Crystal & Symmetry & System & Method & Remark & Result & measured \\
\hline
hexagonal B2LiZn & #187 & at a pressure of 6 GPa & r2SCAN & - & mean density of states in a window of roughly ±0.2 eV centred on EF 0.132 states/eV per atom & - \\
cubic strontium zinc tungstate & #225 & at a pressure of 8 GPa & PET-OMat-S (machine-learned potential) & - & softest optical mode frequency at q = 0 (negative if unstable) -149.3 1/cm & - \\
PbTiO3 & R3m & - & PBEsol+U & - & V/N 12 Å3/atom & PbTiO3 (P4mm): volume 12.63 Å³/atom (diffraction) \\
orthorhombic Ni2P2Sn & #63 & - & PBE & - & magnetization M 0.0 μB/atom & - \\
tetragonal hafnium titanate & #115 & - & PBE & doubtful: it includes the strain energy of another functional's geometry & formation enthalpy -3.1 eV/atom & HfTiO4 (orthorhombic alpha-PbO2 type, disordered, Pbcn): formation enthalpy -2034 kJ/mol (powder, 298 K, oxide-melt solution calorimetry with tabulated oxide enthalpies) \\
monoclinic O7ScSi2Y & #5 & +1.6% (100) biaxial strain & r2SCAN & - & theoretical direct band gap 5.505 eV & - \\
orthorhombic zirconium germanate & #65 & - & MACE-MPA-0 (machine-learned potential) & - & V/N 12 Å3/atom & ZrGeO4 (I41/a): volume 10.41 Å³/atom (diffraction) \\
orthorhombic BC2P & #25 & - & PBEsol & without LO-TO splitting & highest Γ-point phonon frequency 1025 1/cm & - \\
rhombohedral CuTi & #166 & - & PBEsol & - & softest optical mode frequency at q = 0 (negative if unstable) 112.8 1/cm & - \\
tetragonal Mo4W & #87 & +0.5% (100) biaxial strain & EAM (force field) & - & V/N 16 Å3/atom & - \\
cubic SrTiO3 & Pm-3m & +1% uniaxial strain along [110] & r2SCAN+rVV10 & - & V/N 12 Å3/atom & unstrained SrTiO3 (Pm-3m): volume 11.91 Å³/atom (diffraction) \\
Li2ZnSnSe4 & I-4 & +2% biaxial strain in the (001) plane, other dimensions held & PBEsol & - & hole effective mass (harmonic mean over directions) 0.424 m₀ & - \\
cubic cesium tin chloride & - & - & PET-MAD-S 1.6+D3(BJ) (machine-learned potential) & - & vL (polycrystal) 3.357 km s⁻¹; speed of sound (shear waves, polycrystal) 1.726 km s⁻¹; Debye temperature from elastic wave velocities 177.8 K & - \\
NaAgClBr & R3m & - & RPBE & without LO-TO splitting & highest Γ-point phonon frequency 147 1/cm & - \\
CsCl-type AuZn & - & - & PBEsol & - & mean density of states in a window of roughly ±0.2 eV centred on EF 0.233 states/eV per atom & - \\
GaBSb2 & R3m & - & PBE & - & mean density of states in a window of roughly ±0.2 eV centred on EF 0.051 states/eV per atom & - \\